With r2SCAN, we obtain for C1 Ta1 W1 (P3m1) an elastic constant C13 of 194.5 GPa, an elastic constant C33 of 554.1 GPa, an elastic constant C44 of 161.5 GPa, a Drude plasma energy (mean over directions) of 5.827 eV, a Drude plasma energy (in the basal plane) of 5.608 eV and a Drude plasma energy (along c) of 6.241 eV.
With PBEsol, we obtain for MoHfC2 (P-3m1) an elastic constant C13 of 179.0 GPa, an elastic constant C33 of 622.5 GPa, an elastic constant C44 of 126.4 GPa, a Poisson's ratio (Hill average) of 0.265, a longitudinal speed of sound in a polycrystal of 6.765 km/s and a transverse speed of sound in a polycrystal of 3.828 km/s.
Calculations on N2 Nb1 Ti1 (P-6m2) with PBEsol yield an elastic constant C13 of 116.4 GPa, an elastic constant C33 of 790.4 GPa, an elastic constant C44 of 147.3 GPa, a Poisson's ratio (Hill average) of 0.243, a longitudinal speed of sound in a polycrystal of 8.928 km/s and a transverse speed of sound in a polycrystal of 5.200 km/s.
With LDA, we obtain for Li1 Sb1 Te2 (R-3m) an elastic constant C13 of 24.64 GPa, an elastic constant C33 of 55.68 GPa, an elastic constant C44 of 24.73 GPa, a Poisson's ratio (Hill average) of 0.246, a longitudinal speed of sound in a polycrystal of 3.415 km/s and a transverse speed of sound in a polycrystal of 1.982 km/s.
Calculations on stishovite (silica) (P42/mnm) with PBEsol yield an elastic constant C13 of 186.4 GPa, an elastic constant C33 of 715.4 GPa, an elastic constant C44 of 239.4 GPa, a Poisson's ratio (Hill average) of 0.210, a longitudinal speed of sound in a polycrystal of 11.63 km/s and a transverse speed of sound in a polycrystal of 7.044 km/s. In the lab, SiO2 (P42/mnm) shows a C13 of 203 GPa (stishovite (rutile structure), 298 K), a C33 of 776 GPa (stishovite (rutile structure), 298 K), a C44 of 252 GPa (stishovite (rutile structure), 298 K), a Poisson's ratio of 0.204 (ultrasonic sound velocities), a longitudinal speed of sound of 11.7 km/s (stishovite, 298 K, isotropic average from elastic moduli) and a transverse speed of sound of 7.16 km/s (stishovite, 300 K).
With PBEsol, we obtain for NaTiS2 (sodium titanium disulfide) (R-3m) an elastic constant C13 of 40.06 GPa, an elastic constant C33 of 111.9 GPa, an elastic constant C44 of 40.85 GPa, a Poisson's ratio (Hill average) of 0.242, a longitudinal speed of sound in a polycrystal of 6.220 km/s and a transverse speed of sound in a polycrystal of 3.629 km/s.
With PBEsol, we obtain for TaMoCAs (P3m1) an elastic constant C13 of 173.3 GPa, an elastic constant C33 of 503.3 GPa, an elastic constant C44 of 210.1 GPa, a Drude plasma energy (mean over directions) of 3.002 eV, a Drude plasma energy (in the basal plane) of 2.714 eV and a Drude plasma energy (along c) of 3.509 eV.
Calculations on B1 Ga1 P2 (R3m) with PBEsol yield an elastic constant C13 of 50.73 GPa, an elastic constant C33 of 282.1 GPa, an elastic constant C44 of 73.13 GPa, a Poisson's ratio (Hill average) of 0.210, a Vickers hardness (empirical estimate) of 12.13 GPa and a longitudinal speed of sound in a polycrystal of 7.600 km/s.
With PBEsol, we obtain for 4H-gold (P63/mmc) an elastic constant C13 of 142.1 GPa, an elastic constant C33 of 222.8 GPa, an elastic constant C44 of 19.43 GPa, a Drude plasma energy (mean over directions) of 8.669 eV, a Drude plasma energy (in the basal plane) of 8.730 eV and a Drude plasma energy (along c) of 8.545 eV. Experimentally, Au (Fm-3m) has a plasma energy of 9 eV (Drude, interband term separate), a plasma energy of 9.1 eV (Drude model parameter) and a plasma energy of 9 eV (approximate, Drude plasma energy).
With PBEsol, we obtain for hcp hafnium (P63/mmc) an elastic constant C13 of 74.34 GPa, an elastic constant C33 of 210.4 GPa, an elastic constant C44 of 52.06 GPa, a Poisson's ratio (Hill average) of 0.289, a longitudinal speed of sound in a polycrystal of 3.724 km/s and a transverse speed of sound in a polycrystal of 2.029 km/s. As measured, it has a C13 of 66 GPa (experimental value quoted from Landolt-Börnstein), a C33 of 196.9 GPa (single crystal, 300 K), a C44 of 55.7 GPa, a Poisson's ratio of 0.28 (Voigt-Reuss-Hill average from elastic constants), a longitudinal speed of sound of 3.86 km/s (ultrasonic) and a transverse speed of sound of 2000 m/s (hcp).
With PBEsol, we obtain for RbYTe2 (R-3m) an elastic constant C13 of 19.21 GPa, an elastic constant C33 of 51.10 GPa, an elastic constant C44 of 20.41 GPa, a Poisson's ratio (Hill average) of 0.252, a longitudinal speed of sound in a polycrystal of 3.291 km/s and a transverse speed of sound in a polycrystal of 1.895 km/s.
With PBEsol, we obtain for Al1 B1 Ga2 N4 (P-42m) an elastic constant C13 of 167.8 GPa, an elastic constant C33 of 333.0 GPa, an elastic constant C44 of 186.9 GPa, a Poisson's ratio (Hill average) of 0.244, a Vickers hardness (empirical estimate) of 21.14 GPa and a longitudinal speed of sound in a polycrystal of 9.046 km/s.
Calculations on Ge1 Ti1 W1 (I4mm) with r2SCAN yield an elastic constant C13 of 118.8 GPa, an elastic constant C33 of 380.9 GPa, an elastic constant C44 of 98.76 GPa, a Poisson's ratio (Hill average) of 0.272, a longitudinal speed of sound in a polycrystal of 5.535 km/s and a transverse speed of sound in a polycrystal of 3.099 km/s.
With PBEsol, we obtain for Hf1 Mo1 N2 (P-6m2) an elastic constant C13 of 224.1 GPa, an elastic constant C33 of 496.8 GPa, an elastic constant C44 of 118.1 GPa, a Drude plasma energy (mean over directions) of 4.046 eV, a Drude plasma energy (in the basal plane) of 4.237 eV and a Drude plasma energy (along c) of 3.633 eV.
With PBEsol, we obtain for Cu1 Ru1 Ti2 (P4/mmm) an elastic constant C13 of 144.1 GPa, an elastic constant C33 of 219.9 GPa, an elastic constant C44 of 70.84 GPa, a Drude plasma energy (mean over directions) of 4.296 eV, a Drude plasma energy (in the basal plane) of 4.159 eV and a Drude plasma energy (along c) of 4.557 eV.
With PBEsol, we obtain for Mg1 O3 Zn2 (I-4m2) (uniaxial strain ε = +1.5% along [001]) an elastic constant C13 of 121.8 GPa, an elastic constant C33 of 163.6 GPa, an elastic constant C44 of 66.81 GPa, an energy relative to the unstrained cell of 0.370 meV/atom, a uniaxial stress, positive in tension of 0.847 GPa and a Poisson's ratio (Hill average) of 0.362.